HSE06 predicts that tetragonal Rh2CoSb has a cell volume per atom of 14.7 Å3/atom. HSE06 predicts that CsRbPdC2 (P3m1) has a cell volume per atom of 28.4 Å3/atom. r2SCAN+rVV10 gives WTaSe4 (Cmm2) a cell volume per atom of 21.7 Å3/atom. MACE-MPA-0 (machine-learned potential) predicts that NiTa2O6 (Cmmm) (remark: not the ground state) has a cell volume per atom of 11.8 Å3/atom. Experimentally, NiTa2O6 (P42/mnm) has a volume of 11.33 Å³/atom (diffraction). MACE-MPA-0 (machine-learned potential) predicts that MgZn5Te6 (P3m1) has a cell volume per atom of 30.7 Å3/atom. r2SCAN+D3(BJ)-ATM gives Sc6As4TeS (C2/m) (+2% uniaxial strain along [001]) a cell volume per atom of 20.8 Å3/atom. r2SCAN+rVV10 predicts that Pb2CdBr6 (P-31m) has a cell volume per atom of 33.5 Å3/atom. HSE06+D3 gives C18H10Cl2O2S2 (P-1) (under uniaxial strain of -0.75% in the [100] direction) a cell volume per atom of 11.4 Å3/atom. In experiments on unstrained C18H10Cl2O2S2 (P-1), the volume is 11.20 Å³/atom (130 K, diffraction). PBEsol predicts that Hf4NiPd7Al4 (P-43m) has a cell volume per atom of 15.8 Å3/atom. r2SCAN predicts that In4HgTe3 (Pmmm) has a cell volume per atom of 30.2 Å3/atom. r2SCAN+D3(BJ) gives CuAu-type CuInS2 (-1.6% (001) biaxial strain) a cell volume per atom of 20.7 Å3/atom. In the lab, unstrained CuInS2 (I-42d) shows a volume of 21.04 Å³/atom (diffraction). AM05 gives half-Heusler HfPtPb (F-43m) a cell volume per atom of 21.9 Å3/atom.